First-principles data

Q: What does rVV10 give for K2Si2O5 in No. 9?
A: The mean atomic volume is 15.4 Å3/atom.
When it is measured, the volume is 15.15 Å³/atom (150 K, diffraction).